rev-vdW-DF2 predicts that MnPd2O6 (P-31m) has a modulus of rigidity (Hill average) of 44.27 GPa, a Young's modulus (Voigt–Reuss–Hill average) of 109.6 GPa, a C11 of 311.4 GPa, a C12 of 79.56 GPa, a C13 of 22.72 GPa and a C33 of 39.22 GPa. r2SCAN gives HfCuKS3 (Cmcm, no. 63) a computed max. energy gap near E_F of 0.980 eV and a computed E_LUMO − E_HOMO of 0.980 eV. Measurements on HfCuKS3 (Cmcm) find a band gap of 1.7 eV (powder, diffuse reflectance).